CaAg2Se2 (P-3m1), (11-20) surface, 6.4 Å film by PET-OMat-S (machine-learned potential) → surface energy γ 0.45 J/m2
B₄P₂AsSb (P-4m2), S substituting for As, 1 in every 8 substituted by TM (remark: doubtful: it includes the strain energy of another functional's geometry) → substitutional energy 0.96 eV
RhAuIn₄ (P4/mmm), (101) facet, film 11.1 angstroms in thickness by BLYP → calculated band gap 0.00 eV
Hf₂PtGa₂ (C2/m) by GGA-PBEsol → bulk modulus K 150 GPa
ZrTi₄N₅ (I4/m), C substituting for N (next to 5 Ti and 1 Zr), 1 in every 15 substituted by GGA-PBEsol → electronic DOS in a window of about ±0.4 eV centered on the Fermi energy 0.410 states/eV per atom
Sn₄GeS₅Se₅, neutral Se antisite on the S site (site 4 of 5) in a sheet, 30 atoms per supercell by DFT-LDA (remark: doubtful) → EA 5.87 eV
Sr₂CdAs₂ (Cmc2₁), (100) facet, film 6.6 angstroms in thickness by HLE16 → valence band maximum below the vacuum level 4.37 eV
La₅Pb₃Sb (P6₃/mcm), neutral Sb vacancy defect, 36 atoms per supercell by r²SCAN → electronic DOS in a window of about ±0.4 eV centered on the Fermi energy 0.754 states/eV per atom
1T-TaTe2 (P-3m1) by rVV10 → cell volume per atom 28.2 A^3/atom; vs experiment: TaTe2 (C2/m): volume 26.32 Å³/atom (diffraction)
Hf₂Cr₃Ir (P6₃/mmc), neutral Ir vacancy defect, 36 atoms per supercell by r²SCAN+rVV10 → electronic DOS in a window of about ±0.4 eV centered on the Fermi energy 0.927 states/eV per atom
Zr₃Se₄, (001) slab, t ≈ 12 Å, outermost Se atoms replaced with Te by BEEF-vdW → electronic DOS in a window of about ±0.2 eV centered on the Fermi energy 0.443 states/eV per atom
La₂Pd₃ZnSn₄ (C222), Pt substituting for Pd (5-fold site), 1 in every 9 substituted by BEEF-vdW → substitutional energy -0.26 eV
Nb₂V₂C₃ (C2/m) by r²SCAN → a-axis length 10.39 Å, cell parameter along the b axis 3.073 Å, length of lattice vector c 5.218 Å, lattice angle β of the conventional cell 106.6 °
Ta2SnO6 (C2/m), (010) surface, 5.8 Å film by HSE → EA 2.61 eV
YZnFeO6 (P312) by SevenNet-l3i5 (machine-learned potential) → G_H 35.70 GPa, E_Hill 96.58 GPa, frequency of the highest optical mode at Γ in the computed cell 564.6 cm⁻¹, ΔH_mix relative to YZn₂O₆ (P-31m) and YFe₂O₆ (P-31m) -30.85 meV per atom, Voigt-Reuss-Hill Poisson ratio ν_VRH 0.353, polycrystalline P-wave velocity 5.744 km s⁻¹
NbW₄Mo (P3m1), (11-20) facet, film 4.5 angstroms in thickness by MS-B86bl → electronic DOS in a window of about ±0.2 eV centered on the Fermi energy 1.141 states/eV per atom